Calculated properties

* La2AsTe (space group R3m): DFT-PBEsol c13 49.45 GPa, c33 115.6 GPa, c44 47.28 GPa, Drude ħω_p (rms average over x, y and z) 2.661 eV, free-carrier plasma energy in the ab plane 3.089 eV, Drude plasma energy ħω_p along the c axis 1.469 eV
* Sn2Pb3Si3 (space group Cmm2), biaxially strained by -0.5% in the (001) plane: PET-MAD-S 1.6 (machine-learned potential) average volume per atom 30.9 Å³ per atom
* HfZr2 (space group P-6m2): vdW-DF3-opt1 density of states within about 0.2 eV of the Fermi energy 1.059 states/eV per atom, ⟨v_F⟩ 3.167 10⁵ m/s
* SO2 (space group Aea2): vdW-DF3-opt2 calculated band gap 2.46 eV
* HfZrTiN3 (space group C2): rev-vdW-DF2 density of states within about 0.4 eV of the Fermi energy 0.400 states/eV per atom
* La2Zr2BiPb (space group Imma): r2SCAN+SOC (remark: doubtful: it includes the strain energy of another functional's geometry) ΔE_mix vs. P4/nmm LaZrBi and P4/nmm LaZrPb -3.612 meV atom⁻¹
* Ag2ZnSiS4 (space group Pc), uniaxial strain ∥ [001]: -1%: DFT-HSE06 calculated band gap 2.93 eV; vs measured: unstrained Ag2ZnSiS4 (Pc): optical gap 3.28 eV (at an unstated temperature, by diffuse reflectance spectroscopy)
* GaAl2As3 (space group I-4m2), +2% uniaxial strain along [001]: DFT-PBEsol strain energy E_s 2.118 meV atom⁻¹, tension-positive uniaxial stress 1.538 GPa
* Ga2Al3P4As (space group Imm2), biaxially strained by -2.4% in the (010) plane: DFT-r2SCAN lattice parameter a 3.802 Å, lattice parameter b 3.954 Å, unit cell dimension c 26.86 Å, density 3.447 g/cm3, avg. NN distance r_NN 2.344 Å, minimum distance from As to its nearest neighbors 2.394 Å
* CsMgAgTe2 (space group I-4m2): DFT-r2SCAN electron band mass 0.20 m₀
* Rb2TiBr6 (space group I4/m), using the Rb2ZrBr6 cell parameters: DFT-PBEsol ⟨ε_∞⟩ 3.949, n_∞ (orientational average) 1.987
* YSc2Al6 (space group P6/mmm): DFT-PBEsol c33 121.7 GPa, c44 77.42 GPa, isotropic Poisson ratio (VRH) 0.182, longitudinal wave velocity of the polycrystalline aggregate 7.239 km s⁻¹, shear sound speed (polycrystalline) 4.513 km s⁻¹, Debye temperature from elastic wave velocities 556.2 K
* MgSb2O6 (space group C2/m): HISS+SOC lowest zone-center optical phonon frequency (negative if imaginary) -72.50 cm-1
* AuCuIn2Te4 (space group I-42m), using the AgCuIn2Te4 cell parameters: DFT-HSE06 calculated min. direct gap 0.396 eV
* RbCdYBr3Cl3 (space group P1): optB88-vdW (remark: doubtful: it relaxed to a cell whose proportions differ from the given one's by over 8%) directionally averaged hole effective mass (harmonic mean) 2.774 m₀, highest zone-center phonon frequency of the computed cell 261.5 cm-1
* Mg3ZnSn2O8 (space group R-3m): DFT-PBEsol lowest zone-center optical phonon frequency (negative if imaginary) 141.2 cm-1
* CaCu2C2 (space group Fddd): DFT-PBEsol average volume per atom 12.1 Å³ per atom
* AlNbO4 (space group F-43m): DFT-PBEsol average volume per atom 23.7 Å³ per atom
* Al3NAs2 (space group I-4m2), 8 GPa: DFT-PBEsol average volume per atom 16.4 Å³ per atom
* Ta4CN (space group C2/m): MS-PBEl calculated band gap 0.00 eV
* TiP2S6 (space group R3): PET-OMAD-S+D3(BJ) (machine-learned potential) c44 16.42 GPa, isotropic Poisson ratio (VRH) 0.157
* Ti3Fe2Zn (space group P4/mmm), 7.5 GPa: r2SCAN+rVV10 density of states within about 0.2 eV of the Fermi energy 0.321 states/eV per atom
* TaNbO2Br4I2 (space group Cm), uniaxial strain ∥ [001]: -0.8%: HSEsol calculated band gap 1.71 eV
* SrRhZnAl2 (space group I4mm): DFT-HSE06 density of states within about 0.2 eV of the Fermi energy 0.479 states/eV per atom
* CN (space group Pnnm): mBEEF average volume per atom 6.2 Å³ per atom
* Ba2CrNbS6 (space group Fm-3m): LAK (remark: not the ground state) net magnetic moment μ 0.30 μ_B/atom
* Ga4CO4 (space group I-4), uniaxial strain ∥ [110]: +0.5%: DFT-PBEsol calculated min. direct gap 2.070 eV
* RbK3SeSO6 (space group P3m1): DFT-r2SCAN ⟨ε_∞⟩ 2.468, n_∞ (orientational average) 1.571, optical anisotropy Δn (n_e − n_o) -0.044
* Zr2RuZn (space group P4/mmm): DFT-PBEsol bulk modulus B_0 149 GPa
* NbWC (space group P3m1): DFT-r2SCAN intrinsic resistivity at 300 K 12.2 μΩ cm
* TiSi2C3 (space group P3m1), at 10 GPa: PET-OMAD-S+D3(BJ) (machine-learned potential) average volume per atom 10.5 Å³ per atom
* Zn2Cd2SSe2Te (space group Cm): optB88-vdW (remark: doubtful) directionally averaged hole effective mass (harmonic mean) 0.210 m₀